Calculations on SiGe (Pmma) (+0.5% biaxial strain in the (001) plane) with PBE yield a volume of 22.1 Å^3/atom.
Calculations on Ga4PBi2Sb (I-42m) with PBE yield a volume of 29.0 Å^3/atom.
Calculations on ordered Hg0.5Zn0.5S (P3m1) with LDA yield a volume of 21.6 Å^3/atom.
Calculations on Nb4Cr4CN3 (Amm2) with PBEsol yield a volume of 11.0 Å^3/atom.
Calculations on Chevrel-phase NaMo6Se8 with GFN1-xTB (tight binding) yield a volume of 20.2 Å^3/atom. As measured, it has a volume of 20.66 Å³/atom (300 K, diffraction).
Calculations on KAg2PS4 (I-42m) with PET-OMat-S (machine-learned potential) yield a volume of 23.4 Å^3/atom. As measured, KAg2PS4 (I-42m) has a volume of 22.56 Å³/atom (diffraction).
Calculations on Sc2InGaO6 (P-3m1) (+0.8% (0001) biaxial strain) with MACE-MPA-0+D3(BJ) (machine-learned potential) yield a volume of 12.5 Å^3/atom.
With Stillinger-Weber (force field), we obtain for ordered Cd0.5Hg0.5S (P3m1) (+1% uniaxial strain parallel to [11-20]) a volume of 25.1 Å^3/atom.
With PET-OMAD-S (machine-learned potential), we obtain for AlGaNAs (P1) a volume of 16.3 Å^3/atom.
Calculations on Al4GeSiS10 (Pmn21) with PBE yield a volume of 21.9 Å^3/atom.
Calculations on ZrMoC2 (R-3m) (-1.2% uniaxial strain along [0001]) with PBE yield a volume of 11.4 Å^3/atom.
Calculations on ordered NbAs0.25P0.75 (C2) with LDA yield a volume of 15.6 Å^3/atom.
With r²SCAN, we obtain for Cd2Ge2N3Br3 (R3) a volume of 18.3 Å^3/atom.
Calculations on L10 PtZn (pressure: 12 GPa) with PBE yield a volume of 13.8 Å^3/atom. Experiment gives PtZn (P4/mmm) at ambient pressure a volume of 14.40 Å³/atom (diffraction).
With non-SCC DFTB (tight binding), we obtain for 4H-SiC (P63mc) (+1% biaxial strain in the (0001) plane) a volume of 10.7 Å^3/atom. In experiments on unstrained SiC (R3m), the volume is 10.35 Å³/atom (diffraction).
With PBE+U, we obtain for Cd2AsVO6 (Cmc21) a volume of 13.4 Å^3/atom.
With PBEsol, we obtain for α-GeTe (R3m) (at 3 GPa) a volume of 24.8 Å^3/atom. Experiment gives GeTe (Fm-3m) at ambient pressure a volume of 26.81 Å³/atom (diffraction).
Calculations on Hf2SnO6 (P-3m1) with SevenNet-0+D3(BJ) (machine-learned potential) yield a volume of 11.0 Å^3/atom.
With PBEsol, we obtain for HfSn3Se8 (I-42m) (-1.5% (001) biaxial strain) a volume of 24.6 Å^3/atom.
Calculations on alpha-Na2IrO3 (+1.5% uniaxial strain parallel to [100]) with SevenNet-l3i5 (machine-learned potential) yield a volume of 11.8 Å^3/atom.
With PBE, we obtain for MnFe6Co (P4/mmm) (P4/mmm order with 100% unlike pairs) a volume of 11.4 Å^3/atom.
Calculations on ordered Ga0.5Al0.5N (P3m1) with MS2 yield a volume of 11.2 Å^3/atom.
Calculations on AgIn (P-6m2) (+2% uniaxial strain along [11-20]) with PBEsol yield a volume of 20.0 Å^3/atom.
With MACE-MPA-0+D3(BJ) (machine-learned potential), we obtain for BiTaO4 (Cmmm) a volume of 14.3 Å^3/atom. Experimentally, BiTaO4 (Pnna) has a volume of 13.72 Å³/atom (diffraction).